DFT results

Al3AsSb2 in Imm2 by HSE06 hybrid DFT -> calculated band gap 1.68 eV
Sn2Si5Ge in Pm by DFT (PBEsol) -> modulus of rigidity (Hill average) 44.70 GPa, Hill Young's modulus E_H 111.3 GPa, maximum zone-centre phonon frequency ω_max of the modelled cell 466.3 cm⁻¹, energy relative to the composition-weighted average of SnGe3 and SnSi3 in their Pmn21 forms 5.719 meV per atom, VRH Poisson's ratio 0.245, H_V (empirical estimate) 6.749 GPa
In1 Na3 O8 P2 in C2/m by SevenNet-0+D3(BJ) (machine-learned potential) (remark: without LO-TO splitting) -> maximum zone-center phonon frequency (no LO-TO splitting) 1125 cm⁻¹
S4 Si1 Te1 in P2/m by r2SCAN+D3(BJ) -> volume 21.5 Å³/atom
molybdenum trisulfide in Imma by DFT-LDA (remark: without LO-TO splitting) -> maximum zone-center phonon frequency (no LO-TO splitting) 483 cm⁻¹
B1 In2 N2 P1 in Imm2 by PET-OMat-S (machine-learned potential) -> modulus of rigidity (Hill average) 62.23 GPa, Hill Young's modulus E_H 159.4 GPa, VRH Poisson's ratio 0.281, polycrystalline P-wave velocity 5.986 km/s, transverse wave speed c_T in a polycrystalline solid 3.303 km/s, elastic Debye temperature θ_D 449.1 K
Rh4IrPtCu6 intermetallic in Cm by SOGGA -> electronic DOS in a window of about ±0.4 eV centered on the Fermi energy 1.091 states/eV per atom
MgScRh in P-62m by vdW-DF3-opt1 -> formation energy per atom -0.61 eV atom⁻¹
Cd2 Hg1 Mg1 S1 Se3 in Pm by HSE06 hybrid DFT -> calculated band gap 1.50 eV
MoAl4 in I4/m by r2SCAN meta-GGA -> volume 15.0 Å³/atom
Al3PAsSb in Cm by r2SCAN meta-GGA -> average of the 4 shortest interatomic distances from the Al site 2.503 Å
O6 Se2 Sn1 in P21/c, biaxial ε_∥ = -2.4%, (100) plane by r2SCAN meta-GGA -> calculated band gap 4.06 eV
MoIr intermetallic in P4/mmm by r2SCAN-L -> volume 15.0 Å³/atom [measured: MoIr (Pmma): volume = 14.64 Å³/atom (diffraction)]
As1 Ba4 P11 in P1 by r2SCAN+D4+SOC -> formation energy per atom -0.82 eV atom⁻¹
molybdenum niobium nitride Mo2Nb3N5 in P-6m2 by mBEEF -> calculated band gap 0.00 eV
C1 N4 Si2 in Aea2, under uniaxial strain of +2.4% in the [100] direction by PET-MAD-S 1.6 (machine-learned potential) -> volume 13.4 Å³/atom